Simulation summary

At the rigid-ion Morse (force field) level, polar orthorhombic zirconia shows a V/N of 11.4 Å3/atom. As measured, it has a volume of 11.28 Å³/atom (diffraction). According to MACE-MPA-0+D3(BJ) (machine-learned potential), Al2InGaO6 in R3 has a Voigt–Reuss–Hill shear modulus of 100.9 GPa, a polycrystalline Young's modulus (Hill) of 260.4 GPa, an elastic stiffness c11 of 373.6 GPa, an elastic stiffness c12 of 163.8 GPa, an elastic stiffness c13 of 118.4 GPa and an elastic stiffness c33 of 325.1 GPa. According to DFT-r2SCAN, In2PAs in R-3m has a density of states within about 0.2 eV of the Fermi energy of 0.500 states/eV per atom and a mean Fermi velocity ⟨vF⟩ of 6.945 10⁵ m/s. At the PBEsol+U level, a two-dimensional structure of MnNi2Cl6 shows a calculated band gap of 2.56 eV. At the MS2 level, Mg3PtSe2Te2 in Pmmm shows an enthalpy of formation of -0.67 eV/atom. According to PBE+D3(BJ), In2SeS in R3m has an enthalpy of formation of -0.53 eV/atom. At the DFT-PBE level, Ge2N2O in Cmc21 ((001) in-plane biaxial strain of +1.6%, no out-of-plane cell relaxation) shows a total energy per atom referenced to zero strain of 4.659 meV per atom and an average in-plane stress (tensile positive) of 3.295 GPa. According to GLLB-SC, GeSi2N4 in Cc (biaxial ε∥ = -2.25%, (001) plane) has a conduction-band effective mass of 0.47 m₀. At the DFT-PBE level, face-centered cubic ruthenium shows an elastic stiffness c44 of 240.8 GPa, a Poisson's ratio (Hill) of 0.252, a longitudinal sound velocity vl (polycrystalline) of 6.740 km s⁻¹, a shear sound speed (polycrystalline) of 3.879 km s⁻¹ and an elastic-constant Debye temperature TD of 534.3 K. When Ru (A3, P63/mmc) is measured, the Debye temperature is 580 K. When Ru (P63/mmc) is measured, the longitudinal speed of sound is 6530 m/s and the transverse speed of sound is 3.93 km/s (single crystal, 295 K). When Ru (hcp, P63/mmc) is measured, the Poisson's ratio is 0.25. According to DFT-PBEsol, ScCu3Al2O6 in C2/m has a bulk modulus B0 of 168 GPa. According to rev-vdW-DF2, ZrSSe in P3m1 has a Voigt–Reuss–Hill shear modulus of 25.67 GPa, a polycrystalline Young's modulus (Hill) of 62.70 GPa, an elastic stiffness c11 of 126.4 GPa, an elastic stiffness c12 of 26.20 GPa and an elastic stiffness c13 of 10.27 GPa. According to Stillinger-Weber (force field), Cd6S3SeTe2 in P3m1 has a minimum optical phonon frequency ω_min at the Γ point (imaginary modes negative) of 33.29 cm^-1. According to SCAN, PdSe in P42/m (remark: doubtful) has a density of states within about 0.4 eV of the Fermi energy of 0.154 states/eV per atom. According to LDA (VWN), a two-dimensional structure of vanadium diselenide (VSe2) (lattice fixed to that of VS2) has a net magnetization of 0.25 μB per atom. At the SevenNet-0+D3(BJ) (machine-learned potential) level, MgZnF4 in P-421m (+1% biaxial strain in the (001) plane) shows a total energy per atom referenced to zero strain of 1.071 meV per atom and an average in-plane stress (tensile positive) of 1.465 GPa. According to DFT-PBEsol, MgZnSn2O6 in R3 (at 6 GPa) has a static dielectric constant ε0 of 11.6. At the r2SCAN+D3(BJ) level, vacancy-ordered double perovskite Cs2SnCl6 in Fm-3m (+2.4% uniaxial strain along [001]) shows a V/N of 30.8 Å3/atom. In experiments on unstrained Cs2SnCl6 (Fm-3m), the volume is 30.97 Å³/atom (diffraction). At the DFT-PBEsol level, Sc2GaAlO6 in R3 (biaxial ε∥ = -3%, (0001) plane) shows a V/N of 10.0 Å3/atom. According to rigid-ion Morse (force field), orthorhombic barium orthosilicate in Pnma ((010) in-plane biaxial strain of +1.5%, no out-of-plane cell relaxation) has a total energy per atom referenced to zero strain of 3.569 meV per atom and an average in-plane stress (tensile positive) of 2.207 GPa. At the DFT-PBE level, Hf2ZrV2Se10 in R3m (remark: doubtful: it includes the strain energy of another functional's geometry) shows an enthalpy of formation of -0.74 eV/atom. At the r2SCANh level, Si2GeSn in P3m1 (biaxial ε∥ = +2%, (0001) plane) shows a calculated band gap of 0.00 eV. At the MACE-MPA-0 (machine-learned potential) level, Ba2ZrNbO6 in P4/mmm (remark: without LO-TO splitting) shows a maximum zone-center phonon frequency (no LO-TO splitting) of 586 cm^-1. At the DFT-PBEsol level, Mn2GaAl2Si in P4mm shows a density of states within about 0.2 eV of the Fermi energy of 0.304 states/eV per atom, a spin polarisation in the vicinity of the Fermi level of -1.33 % and a largest on-site spin moment of 1.904 Bohr magnetons. At the LDA (VWN) level, MoReS4 in P-6m2 (on the lattice of MoReSe4) shows a density of states within about 0.2 eV of the Fermi energy of 0.474 states/eV per atom.